| crystal | symmetry | system | functional | result | measured |
|---|---|---|---|---|---|
| As₂BK₃ | C2/c, #15 | - | DFT (r2SCAN) | calculated minimum direct band gap 2.065 eV | - |
| Ag₂SeSrTe | P3m1, #156 | (101̄0)-plane biaxial strain: -1.5% | hybrid DFT (HSE06) | calculated minimum direct band gap 1.199 eV; E_strained − E_unstrained 2.991 meV/atom; mean in-plane normal stress in the tension-positive convention -1.176 GPa | - |
| AgBa₂GaO₄ | P4/mmm, #123 | - | HSEsol | calculated minimum direct band gap 2.940 eV | - |
| C₂H₈N₂ | P2₁/c, #14 | P = 1 GPa | rVV10 | calculated minimum direct band gap 4.176 eV | - |
| Bi₄S₇Sn | P3̄m1, #164 | - | vdW-DF-cx | calculated minimum direct band gap 0.424 eV | - |
| CdMgSe₆Zn₄ | P3m1, #156 | - | hybrid DFT (HSE06) | calculated minimum direct band gap 2.030 eV; m_h* (harmonic average over directions) 0.481 m0 | - |
| LaO₁₂Sc₂Y₅ | P1, #1 | P = 9 GPa | DFT (r2SCAN) | calculated minimum direct band gap 5.248 eV | - |
| BaAl2O4 | P6322 | -2.4% biaxial strain in the (0001) plane | PBE0 | calculated minimum direct band gap 6.683 eV | BaAl2O4 (P63): optical gap = 6.5 eV (roughly, at 10 K, by ultraviolet excitation spectroscopy, on a powder) |
| SnGe4SiN8 | I-4 | - | RS-DDH | calculated minimum direct band gap 3.381 eV | - |
| C₁₆H₂₄Cl₂N₂O₄ | P1̄, #2 | - | HISS | calculated minimum direct band gap 2.959 eV | - |
| At₂Ca | P3̄m1, #164 | under biaxial strain of +3% in the (0001) plane, other dimensions fixed | CAM-B3LYP | calculated minimum direct band gap 6.392 eV | - |
| I₂La₂Pb | R3̄m, #166 | - | evGW0@r2SCAN | calculated minimum direct band gap 1.016 eV; 50th-percentile optical transition energy 2.676 eV | - |
| S | P2₁/c, #14 | P = 2 GPa | B1WC | calculated minimum direct band gap 3.218 eV | - |
| chalcopyrite AgAlTe₂ | - | (100)-plane biaxial strain: -3% | hybrid DFT (HSE06) | calculated minimum direct band gap 2.138 eV; m_h* (harmonic average over directions) 0.334 m0; E_strained − E_unstrained 9.719 meV/atom; mean in-plane normal stress in the tension-positive convention -1.699 GPa | unstrained AgAlTe2 (chalcopyrite, I-42d): band gap = 2.35 eV |
| C₁₀H₆Cl₂N₂O₄ | P1̄, #2 | - | HSE06+D3 | calculated minimum direct band gap 2.376 eV | - |
| As₂CuGaSe₆ | P3̄1c, #163 | - | HSE06+D3(BJ) | calculated minimum direct band gap 0.718 eV | - |